[r²SCAN] ZnCd3O2S2 (#5): electron effective mass m* = 0.12 mₑ
[r2SCANh] In6PSb5 (#21): theoretical direct band gap = 0.519 eV
[PBEsol] Hf3TaP4 (#156): lowest ω_opt(Γ) (< 0 if imaginary) = 85.01 1/cm
[LDA (VWN)] MgRuGa (Pmmm), +0.8% biaxial strain in the (100) plane: DOS near EF (about ±0.2 eV) = 0.624 states/eV per atom, mean Fermi speed = 4.340 10⁵ m/s
[r²SCAN] rock-salt cadmium monosulfide, +1% strain along [111], no Poisson relaxation: average nearest-neighbor distance = 2.739 Å, minimum distance from S to its nearest neighbors = 2.739 Å, d_max from S to its first coordination shell = 2.739 Å
[LDA] Au2InBi2Sb (P-4m2): DOS near EF (about ±0.4 eV) = 0.446 states/eV per atom
[PBEsol] NaScBi2O6 (#146), biaxially strained by +1.5% in the (0001) plane: lowest ω_opt(Γ) (< 0 if imaginary) = 110.4 1/cm
[HSEsol] Ti3NbZn2 (P4/mmm): theoretical bandgap energy = 0.00 eV
[PBEsol] WCu2Ag (#123): theoretical bandgap energy = 0.00 eV
[r²SCAN] rock-salt ScN (Fm-3m), +4.5% uniaxial strain along [111]: E_strain = 30.00 meV/atom, stress along the uniaxial loading direction (positive for tension) = 18.86 GPa
[r²SCAN] W2InGaO8 (#44): V/N = 11.3 Å3/atom
[PBEsol] HfPbO4 (#88): highest Γ-point phonon frequency of the simulation cell = 654.4 1/cm
[EAM (force field)] Pt2Ag3Au3 (#69): Hill-averaged shear modulus GH = 39.09 GPa, isotropic Young's modulus in the Voigt–Reuss–Hill (VRH) scheme = 108.5 GPa, highest Γ-point phonon frequency of the simulation cell = 192.0 1/cm, polycrystalline Poisson's ratio ν (Hill average) = 0.388, polycrystalline P-wave velocity = 3.561 km s⁻¹, transverse wave speed cT in a polycrystalline solid = 1.525 km s⁻¹
[r²SCAN] Sn3Pb5O12 (#1) (remark: doubtful): static dielectric constant ε0 = 23.8
[PET-OMat-S (machine-learned potential)] Mg3Zn4S7 (R3m): lowest ω_opt(Γ) (< 0 if imaginary) = 35.67 1/cm, mean κ_lat (T = 300 K) = 13.58 W/mK, in-plane (⊥ c) lattice thermal conductivity at room temperature = 15.05 W/mK, lattice thermal conductivity parallel to c (300 K) = 10.64 W/mK, orientation-averaged phonon thermal conductivity at room temperature for isotopically pure material = 14.07 W/mK
[rVV10+SOC] TiMoSe2Te2 (#187): DOS near EF (about ±0.2 eV) = 0.420 states/eV per atom
[PBEsol] magnesium orthogermanate (#227): V/N = 10.1 Å3/atom; vs measured: volume 10.01 Å³/atom (diffraction)
[PET-OMAD-S (machine-learned potential)] TaNbPd3 (#63): K0 = 185 GPa
[HSE06] CaIn2PbIBr5 (#1): K0 = 16 GPa
[PET-OMat-S (machine-learned potential)] dilithium sulfide (#62), biaxially strained by -1.5% in the (100) plane: E_strain = 1.938 meV/atom, average in-plane stress (tensile positive) = -1.514 GPa
[MACE-MPA-0 (machine-learned potential)] Ni2CuAl (#123): V/N = 11.7 Å3/atom
[PBEsol] Cs3RbNa2As2 (#156): elastic Debye temperature θD = 138.5 K
[GFN1-xTB (tight binding)] Ti6N (P-31m), +1% biaxial strain in the (0001) plane: V/N = 15.8 Å3/atom
[HSE06] CsKGe2F6 (#6): enthalpy of formation = -2.53 eV atom⁻¹